DFT results

We ran DFT-PBEsol on AlAs4Ga3 (space group Pmm2) (ε_biax = +1% in the (100) plane) and found that its unit cell dimension a is 3.988 Å, its b lattice parameter is 8.104 Å, its length of lattice vector c is 5.713 Å, its density ρ is 4.819 g/cm³, its mean NN distance is 2.460 Å and its shortest Ga–neighbor distance in the first coordination shell is 2.459 Å.
We ran GW (G₀W₀@PBE) on cubic barium metatitanate (space group Pm-3m) and found that its theoretical E_gap is 3.04 eV. Experiment gives BaTiO3 (Pm-3m) a band gap of 3.41 eV (thermal gap from high-temperature equilibrium conductivity (above 600 C), conductivity minimum vs PO2).
When AsCu2Mn2Sb (space group P4mm) is calculated with DFT-PBEsol (remark: not the ground state), the volume is 15.2 Å³ per atom.
We ran DFT-PBE on Cr2SeTe (space group P-6m2) and found that its magnetic moment per atom is 1.96 μB per atom.
We ran DFT (LDA) on Hf4ZrTa5Si6 (space group P3) and found that its density of electronic states g(E) within roughly 0.4 eV on either side of the Fermi level is 0.678 states/eV per atom.
When Ti2PdNiSi4 (space group Pm) (+2.4% uniaxial strain along [001]) is calculated with DFT-PBEsol, the unit cell dimension a is 4.683 Å, the b lattice parameter is 3.688 Å, the length of lattice vector c is 6.460 Å, the density ρ is 5.557 g/cm³, the mean NN distance is 2.406 Å and the shortest Si–neighbor distance in the first coordination shell is 2.382 Å.
We ran DFT-r2SCAN on CaO2Zn (space group P-6m2) and found that its volume is 14.0 Å³ per atom.
When In2Ni3Sb2 (space group Cm) (+3% equibiaxial strain in (010), other strain components zero) is calculated with DFT-PBE, the mean NN distance is 2.638 Å, the shortest Ni–neighbor distance in the first coordination shell is 2.561 Å and the longest Ni bond length in the first coordination shell is 3.125 Å.
We ran DFT-PBE on As4In5Sb (space group R3m) and found that its density ρ is 5.335 g/cm³, its mean NN distance is 2.694 Å, its unit cell dimension a is 4.442 Å, its length of lattice vector c is 54.41 Å and its average distance from the In site to its 4 nearest neighbors is 2.721 Å.
We ran MACE-MPA-0 (machine-learned potential) on Hf2N6Nb3Zr (space group P3m1) (ε_biax = +1% in the (0001) plane) and found that its volume is 11.5 Å³ per atom.
We ran TASK on MoS2Se2W (space group P3m1) (ε_biax = +2.4% in the (0001) plane) and found that its theoretical E_gap is 0.54 eV. When MoS2Se2W (alloy, P63/mmc) is measured, the optical gap is 1.74 eV (nanostructure, UV-Vis absorbance).
We ran DFT-r2SCAN on LaPt5 (space group P6/mmm) (uniaxial strain ∥ [1-100]: -1.6%) and found that its unit cell dimension a is 5.367 Å, its length of lattice vector c is 4.420 Å, its density ρ is 16.59 g/cm³, its mean NN distance is 2.753 Å, its shortest Pt–neighbor distance in the first coordination shell is 2.683 Å and its longest Pt bond length in the first coordination shell is 2.732 Å. When unstrained LaPt5 (P6/mmm) is measured, a = 5.393, c = 4.381 Å (polycrystal, X-ray diffraction).
We ran SevenNet-l3i5 (machine-learned potential) on F8FeMn3 (space group P2/m) and found that its compression modulus is 78 GPa.
When TiOF2 (titanyl fluoride) (space group P4/mmm) (under 4.5 GPa) is calculated with DFT-PBE, the volume is 13.9 Å³ per atom.
We ran DFT-PBE on Au2Na (space group Fd-3m) (under 7.5 GPa) and found that its theoretical E_gap is 0.00 eV.
We ran DFT-r2SCAN on tetragonal calcium titanium trioxide (ε_biax = -1.2% in the (001) plane) and found that its volume is 11.1 Å³ per atom. In the lab, unstrained CaTiO3 (I4/mcm) shows a volume of 11.76 Å³/atom (298 K, diffraction).
We ran DFT-r2SCAN on IPW (space group P-6m2) and found that its theoretical E_gap is 0.00 eV.
When MoSeTe (space group P-6m2) is calculated with rev-vdW-DF2, the volume is 22.8 Å³ per atom.
When CoCuSn2Ti2 (space group P3m1) is calculated with PET-OMat-S (machine-learned potential) (remark: without LO-TO splitting), the highest-frequency Γ mode without LO–TO splitting is 240 cm-1.
When Y2TaNbO8 (space group C2) (+0.75% uniaxial strain along [001]) is calculated with DFT-HSE06, the theoretical E_gap is 5.22 eV.
When Mn2Nb2O8V (space group C2/c) is calculated with PBE+U, the magnetic moment per atom is 0.00 μB per atom.
When CaCuOSe (space group Pmmm) is calculated with DFT-PBE, the formation energy per atom is -1.01 eV per atom.
We ran PET-OMat-S (machine-learned potential) on TlGaTe2 (thallium gallium ditelluride) (space group R-3m) and found that its lowest Γ-point phonon frequency excluding acoustic modes (imaginary reported as negative) is 41.97 cm-1.
When GeSi (space group P2/c) is calculated with DFT-r2SCAN, the density of electronic states g(E) within roughly 0.2 eV on either side of the Fermi level is 0.359 states/eV per atom.